We ran HSE06 hybrid DFT on Va_Y^{0} in Ga3Ni4Y2Si (space group P-4m2, tetragonal) (30-atom cell, from the pure elements) (remark: doubtful: it includes the strain energy of another functional's geometry) and found that its formation energy is 4.49 eV. We ran r2SCAN meta-GGA on the (110) surface of Ag5Zn2Ga4 (space group C2/m) (9.0 Å film) and found that its calculated band gap is 0.00 eV. We ran HSE06 hybrid DFT on Sn substituting for Si in A15 Mo3Si (space group Pm-3n) (1 in 8) (remark: doubtful: it includes the strain energy of another functional's geometry) and found that its substitution energy is 1.85 eV. When Zr5HfC3O2 (space group Cm, monoclinic) is calculated with MACE-MPA-0 (machine-learned potential), the formation energy is -1.54 eV/atom. We ran PBE0 on Hg substituting for Zn (site 2 of 2) in ZnAs2 (space group P21/c) (1 in 16) and found that its calculated widest gap near the Fermi level is 1.594 eV and its calculated gap between filled and empty levels is 1.594 eV. Experiment gives undoped ZnAs2 (P21/c) a band gap of 0.98 eV (300 K, exciton line in transmission plus binding energy). When a neutral Si-on-Sn antisite in SnSi10C (space group Pm) (72-atom cell) is calculated with DFT (PBEsol), the calculated gap between filled and empty levels is 0.000 eV. When TaNb2WCo8 (space group P3m1) is calculated with AM05, the density of states within about 0.4 eV of the Fermi level is 1.514 states/eV per atom. We ran DFT-LDA on Al4Cu3 (space group R-3m, rhombohedral) (remark: doubtful: it includes the strain energy of another functional's geometry) and found that its formation energy is -0.09 eV/atom. When Au_Cu in CuNi9Nb2 (space group P4/mmm, tetragonal) (1 in 4) is calculated with DFT (PBEsol), the density of states within about 0.4 eV of the Fermi level is 0.631 states/eV per atom. When a (010)-oriented slab of Al2Sr3Ge2 (about 7 Å thick, with Ga for the outermost Al) is calculated with r2SCAN meta-GGA, the density of states within about 0.2 eV of the Fermi level is 0.564 states/eV per atom. We ran HSE06 hybrid DFT on Cd2BaK2Te4 (space group C2/m, monoclinic) and found that its mean electron effective mass is 0.22 m_e. We ran r2SCAN meta-GGA on the (010) surface plane of La5PAs4 (space group Immm, orthorhombic) (9.1 Å film) and found that its calculated smallest direct gap is 0.149 eV. We ran r2SCAN meta-GGA on Sn2GaZr5 (space group I4/mcm, tetragonal) and found that its formation energy is -0.65 eV/atom. When Va_Ni^{0} (site 3 of 3) in Bi8Ni3Ca4 (space group P-4m2, tetragonal) (30-atom cell) is calculated with DFT (PBEsol), the density of states within about 0.4 eV of the Fermi level is 0.653 states/eV per atom. We ran HSE06 hybrid DFT on Ga_Ge in In2NiGeO6 (space group R3, rhombohedral) (1 in 4) and found that its calculated widest gap near the Fermi level is 2.376 eV, its calculated gap between filled and empty levels is 0.000 eV, its net spin moment of the cell is 7 μB and its largest spin moment on one atom is 1.744 μB. We ran DFT (PBEsol) on the (11-20) surface of CrRh3 (space group P-6m2) (6.6 Å film) and found that its work function is 4.43 eV. We ran r2SCAN+D3(BJ) on an ultrathin sheet of Zr2HfSTe5 (space group Cm, monoclinic) (1 layer) and found that its work function is 4.94 eV. We ran MACE-MPA-0 (machine-learned potential) on Cu3Co3Pt2 (space group C222, orthorhombic) and found that its bulk modulus is 174 GPa. When Ga_i^{0} in Ga4W (space group Im-3m, cubic) (25-atom cell) is calculated with r2SCAN meta-GGA, the largest shift of a host atom is 0.198 Å. When the (0001) surface of YAgSSe (space group R-3m) (10.9 Å film) is calculated with r2SCAN meta-GGA, the mean distance to the nearest neighbour is 2.723 Å, the distance between the film's outermost nuclei is 9.339 Å and the shortest distance between two atoms is 2.719 Å. We ran WC on Re_Al (site 2 of 3) in Al5W (space group P6322, hexagonal) (10% Re) and found that its density of states within about 0.4 eV of the Fermi level is 0.373 states/eV per atom. We ran HSE06 hybrid DFT on Sr_Ba (6-fold site) in Ba2Ca2PBiO (space group I4mm, tetragonal) (1 in 10) and found that its calculated widest gap near the Fermi level is 0.962 eV and its calculated gap between filled and empty levels is 0.962 eV. We ran DFT-LDA on SnBe2SiAs4 (space group I-4, tetragonal) (remark: doubtful: it includes the strain energy of another functional's geometry) and found that its formation energy is -0.18 eV/atom. We ran DFT (PBEsol) on the (100) surface plane of Ga5P3As2 (space group Imm2, orthorhombic) (5.9 Å film) and found that its electron affinity is 5.00 eV. We ran HSE06 hybrid DFT on As_Se (next to 4 Zn) in Zn2HgSeTe2 (space group P3m1, trigonal) (1 in 6) and found that its calculated widest gap near the Fermi level is 0.820 eV and its calculated gap between filled and empty levels is 0.000 eV. When ilmenite CdSnO3 (space group R-3) is calculated with WC, the calculated widest gap near the Fermi level is 1.059 eV and the calculated gap between filled and empty levels is 1.059 eV. When CdSnO3 (R-3) is measured, the band gap is 3.07 eV (ilmenite). When Cd_Zn in ZnNiPd2 (space group P4/mmm, tetragonal) (1 in 8) is calculated with r2SCAN meta-GGA, the spin polarisation near the Fermi level is -63.82 %, the net spin moment of the cell is 6.755 μB and the largest spin moment on one atom is 0.812 μB. When In_Ru in RuN2 (ruthenium dinitride) (space group Pnnm, orthorhombic) (1 in 8) is calculated with r2SCAN meta-GGA, the substitution energy is 0.80 eV. When MgFeC2O6 (space group R-3) is calculated with r2SCAN meta-GGA, the lattice constant a is 4.665 Å and the lattice constant c is 15.03 Å. When the (10-11) surface plane of Sn12CuAu6 (space group R-3, rhombohedral) (7.7 Å film) is calculated with r2SCAN meta-GGA, the density of states within about 0.2 eV of the Fermi level is 0.382 states/eV per atom. We ran DFT (PBEsol) on Si_Ge^{0} (site 5 of 6) in Ge6Si5C (space group Pm, monoclinic) (72-atom cell) and found that its density of states within about 0.4 eV of the Fermi level is 0.084 states/eV per atom. When the (100) surface plane of SnIn2Au6 (space group C2/m, monoclinic) (4.3 Å film) is calculated with HISS, the calculated band gap is 0.00 eV.